First-principles data

Within B3PW91, Lu3Si5N9O (Pbcm) is found to have a theoretical band gap of 4.41 eV.

Within HSE06, EuAgTeF (P4/nmm) is found to have a theoretical band gap of 1.90 eV.

Within HSE06, Ba2AgSbO6 (I4/m) (under uniaxial strain of +2.4% in the [001] direction, other dimensions fixed) is found to have a theoretical band gap of 2.12 eV.

Within PBEsol, AgZnNbO4 (I-4) (-0.75% biaxial strain in the (001) plane) is found to have a theoretical band gap of 1.94 eV.

C4H6P10 (P2_1/c) was studied in HISS, where its theoretical band gap equals 0.60 eV.

Cu10AlIn (P-62m) (+2% biaxial strain parallel to (0001)) was studied in r²SCAN, where its theoretical band gap equals 0.00 eV.

ZrPtPb (F-43m) was studied in PBEsol, where its theoretical band gap equals 0.84 eV.

Within PBEsol+DMFT, Ni4In3Sn2Sb (P3m1) (-3.6% biaxial strain parallel to (0001)) is found to have a theoretical band gap of 0.00 eV.

Within mTASK, Cd2SnSSe2 (P-3m1) is found to have a theoretical band gap of 0.26 eV.

Within r2SCAN+SOC, lutetium monogermanide (Cmcm) is found to have a theoretical band gap of 0.00 eV.

In7GaSe4S4 (P3m1) (+3% biaxial strain parallel to (0001)) was studied in GW (G0W0@r2SCAN), where its theoretical band gap equals 1.00 eV.

Within rMS-RPBEl, Y3ScPt4Ag4 (Cm) (under uniaxial strain of +3.6% in the [100] direction) is found to have a theoretical band gap of 0.00 eV.

Within PBEsol, RbKNaP (P6_3mc) is found to have a theoretical band gap of 0.35 eV.

Within PBEsol, Cr6GaGe (Pm-3) (-1.2% biaxial strain parallel to (001)) is found to have a theoretical band gap of 0.00 eV.

Within HSE06+D3, N (R-3c) is found to have a theoretical band gap of 9.53 eV. Measurements on N2 (Pa-3) find an optical gap of 8.5 eV (film, 6 K, VUV absorption).

Within HSE06, Mg7Sn (Fm-3m) ((001) in-plane biaxial strain of +3%, no out-of-plane cell relaxation) is found to have a theoretical band gap of 0.00 eV.

Within HSE06, InSc3O6 (Cm) is found to have a theoretical band gap of 5.21 eV.

RuRh8 (I4/mmm) was studied in PBEsol, where its theoretical band gap equals 0.00 eV.

Rb2Pb3Te5 (C2/m) (at the lattice parameters of Rb2Ge3Te5) was studied in PBEsol (remark: doubtful: the gap is so narrow that the bands may be crossed or inverted), where its theoretical band gap equals 0.02 eV.

Within PBEsol, Ni5Al3 (P3m1) (NSP calculation) is found to have a theoretical band gap of 0.00 eV.

Within TASK, BaCu2O2 (I41/amd) is found to have a theoretical band gap of 2.15 eV.

LiYI4 (P2/m) was studied in HSE06+D3, where its theoretical band gap equals 3.20 eV.

Within r²SCAN, PdSn3 (Pmmn) is found to have a theoretical band gap of 0.00 eV.

Within LDA, Cd3HgTe4 (Pc) (remark: doubtful: the gap is so narrow that the bands may be crossed or inverted) is found to have a theoretical band gap of 0.14 eV. When Cd0.75Hg0.25Te (alloy, F-43m) is measured, the optical gap is 1.15 eV (film, electrodeposited as x = 0.72, annealed at 300 C with Hg loss, optical absorption).